DFT results

1. orthorhombic GdY2Zn6Al6 (space group Fmmm): r2SCAN volume 18.2 Å³ per atom
2. ZrTi2Sn2S10, bismuth-for-sulfur substitution (next to 3 Ti) in a sheet, 1 in 30: r2SCAN lattice constant a 3.589 Å, lattice constant b 31.57 Å, height between the outermost atoms 3.682 Å, change in area per atom 0.964 %
3. Ir7Al (space group Fm-3m), Hg substituting for Al, 1 in 4: HSE12 density of states within about 0.4 eV of the Fermi level 0.453 states/eV per atom
4. orthorhombic CaCoGa4 (space group Pmma), (0 0 1) facet, 13.5 Å film: HSE06 calculated band gap 0.00 eV
5. orthorhombic RhCoNi4Al6 (space group Pmm2): HSE06 density of states within about 0.4 eV of the Fermi level 0.223 states/eV per atom, spin polarisation near the Fermi level 5.17 %, largest spin moment on one atom 1.491 μB
6. wurtzite cadmium(II) selenide, (10-10) facet, 14.9 Å film: PBEsol calculated band gap 1.00 eV [expt.: bulk CdSe (P63mc): band gap 1.74 eV (300 K)]
7. cubic BaSnO3 (space group Pm-3m), Mg substituting for Sn, 1 in 8: r2SCAN+rVV10 substitution energy 1.95 eV
8. beta′-Mg9Si5, tin-for-magnesium substitution (4-fold site), 1 in 18: r2SCAN substitution energy 1.47 eV
9. tetragonal Rb2CuAuCl6 (space group I4/mmm): HSE06 onset of strong absorption (10 per μm) 1.299 eV, refractive index at 589 nm 1.192, refractive index at 193 nm 1.632, extinction coefficient at 193 nm 0.386
10. orthorhombic Mo2C (molybdenum hemicarbide) (space group Pnnm), neutral molybdenum-site vacancy, 24-atom cell, Mo-rich: vdW-DF2 (remark: doubtful: it includes the strain energy of another functional's geometry) formation energy 1.26 eV
11. tetragonal UCuC2 (space group P4/nmm), (1 0 0) facet, 3.5 Å film: PBEsol work function 3.15 eV
12. cubic RuCu3Al8 (space group Pm-3m), neutral aluminum antisite on the copper site, 24-atom cell, from the pure elements: PET-MAD-S 1.6 (machine-learned potential) formation energy 0.82 eV
13. trigonal Er2O2Se (erbium oxyselenide) (space group P-3m1): r2SCAN (remark: doubtful: the cell isn't fully relaxed) largest spin moment on one atom 2.925 μB
14. rhombohedral Cs4CdNi3F12 (space group R-3m), neutral cesium-site vacancy (site 1 of 2), 40-atom cell: r2SCAN+rVV10 net spin moment of the cell 13 μB, largest spin moment on one atom 1.940 μB
15. tetragonal CoNi5 (space group P4/mmm): PBEsol calculated band gap 0.00 eV
16. hexagonal ZrCuGa (space group P-6m2), (11-20) facet, 8.3 Å film: PBEsol (remark: doubtful: the cells may differ in a second way, such as a distortion that only some of them made, so their differences needn't come from the stated change) work function 4.38 eV
17. orthorhombic RbKAuBi (space group Ama2), tin-for-bismuth substitution, 1 in 8: DD-RSH-CAM calculated gap between filled and empty levels 0.732 eV, net spin moment of the cell 1 μB, largest spin moment on one atom 0.239 μB
18. monoclinic Cs2U2O7 (caesium diuranate) (space group C2/m): DD-r2SCANH calculated widest gap near the Fermi level 4.716 eV, calculated gap between filled and empty levels 4.716 eV
19. tetragonal TaMo8 (space group I4/mmm): HSE06 (remark: doubtful: it includes the strain energy of another functional's geometry) formation energy -0.06 eV per atom
20. trigonal TiTa2V3C3 (space group P3m1): MS2 formation energy -0.50 eV per atom
21. orthorhombic Ti6VRh5 (space group Cmmm), (0 1 0) facet, 6.4 Å film: HSE06 (remark: doubtful: it includes the strain energy of another functional's geometry) surface energy 2.02 J/m²
22. ZrTe3 (space group P21/m): rev-vdW-DF2 volume 29.1 Å³ per atom [expt.: volume 28.95 Å³/atom (293 K, diffraction)]
23. hexagonal SrPdTe (space group P-6m2), (11-20) facet, 9.2 Å film: r2SCAN electron affinity 3.01 eV
24. orthorhombic VOCl (vanadium(III) oxide chloride) (space group Pmmn), sheet, 2 layers: r2SCAN+D3(BJ) cleavage energy 0.26 J/m²
25. hexagonal Ir3Rh (space group P63/mmc), (0001) facet, 11.0 Å film: PBEsol surface energy 2.65 J/m²
26. Mg2Cu3Ga (space group P63/mmc), Sn substituting for Ga, 16.7% Sn: PBEsol density of states within about 0.4 eV of the Fermi level 0.261 states/eV per atom
27. AgCuAu2Sn2 (space group C2/m), In substituting for Ag, 1 in 6: OFR2 density of states within about 0.4 eV of the Fermi level 0.319 states/eV per atom
28. tetragonal SrMoNiP2 (space group I-4m2), neutral strontium-site vacancy, 25-atom cell: PBEsol density of states within about 0.4 eV of the Fermi level 0.531 states/eV per atom
29. rhombohedral Ti2SbS (space group R3m), neutral antimony interstitial, 52-atom cell, from the pure elements: SevenNet-0 (machine-learned potential) formation energy 3.10 eV
30. L10 VRh, (1 1 0) facet, 21.0 Å film: HSE06 work function 4.59 eV
31. Sc4P3N (space group Pm-3m): r2SCAN shear modulus (Hill average) 80.61 GPa, Young's modulus (Hill average) 195.4 GPa, Poisson's ratio (Hill average) 0.212, longitudinal speed of sound in a polycrystal 7.974 km/s, transverse speed of sound in a polycrystal 4.819 km/s, elastic Debye temperature 615.1 K
32. trigonal KMnSbCl6 (space group P312), neutral copper interstitial, 27-atom cell: RS-DDH calculated gap between filled and empty levels 2.642 eV, net spin moment of the cell 16 μB, largest spin moment on one atom 4.580 μB